DFT results

At the PET-OMat-S (machine-learned potential) level, ordered SrAuSi$_{0.5}$Ge$_{0.5}$ [Pmm2] shows a lowest optical-branch frequency at the BZ center (negative for an imaginary mode) of 59.32 cm-1.
At the GGA-PBE level, TiHfCN [P4/mmm] (+0.5% biaxial strain in the (001) plane) shows a volume of 11.2 Å³/atom.
At the GGA-PBEsol level, ordered FeSe$_{0.5}$S$_{0.5}$ [P$\bar{6}$m2] (at the lattice parameters of Ti$_{2}$SeS) shows a mean density of states in a window of roughly ±0.2 eV centred on E$_{F}$ of 1.155 states/eV per atom, a ⟨v$_{F}$⟩ of 2.284 10⁵ m/s, a spin polarisation near the Fermi level of -22.33 % and a largest single-site spin moment (m$_{max}$) of 2.722 μ_B.
At the GGA-PBE level, MgSc$_{2}$PbO$_{6}$ [Imm2] (remark: doubtful: it includes the strain energy of another functional's geometry) shows an enthalpy of formation of -2.41 eV per atom.
At the rSCAN level, CaBe$_{2}$N$_{2}$ [P$\bar{3}$m1] shows an electron band mass of 0.62 m_0.
According to PET-OMAD-S (machine-learned potential), Sc2Sb2SeTe5 [Cm] has a volume of 29.6 Å³/atom.
At the LDA level, AgH$_{2}$AlCO$_{5}$ [Imma] shows a volume of 9.5 Å³/atom.
At the PET-OMat-S (machine-learned potential) level, ordered Cd$_{0.5}$Hg$_{0.5}$S$_{0.75}$Se$_{0.25}$ [P3m1] (+1% isotropic strain within the (10$\bar{1}$0) plane) shows a lowest optical-branch frequency at the BZ center (negative for an imaginary mode) of 24.50 cm-1.
According to GGA-PBEsol, HfTiGe2Si2 [C2] (+2.4% biaxial strain in the (001) plane) has a largest Si–ligand distance in the first coordination shell of 3.356 angstrom and an out-of-plane strain ε$_{⊥}$ for the (001) orientation of -0.747 %.
At the GGA-PBEsol level, PtTa$_{4}$C$_{4}$Sn [P3m1] shows an enthalpy of formation of 0.13 eV per atom.
According to SevenNet-0 (machine-learned potential), SrPdCdCu [F$\bar{4}$3m] (remark: without LO-TO splitting) has a highest Γ-point phonon frequency of 134 cm-1.
At the GGA-PBEsol level, ferric chloride [Pm$\bar{3}$m] (at 2 GPa) shows a largest single-site spin moment (m$_{max}$) of 3.493 μ_B. In experiments on FeCl3 (R-3) at ambient pressure, the ordered moment is 4.3 μB (for Fe, 4.2 K, neutron diffraction).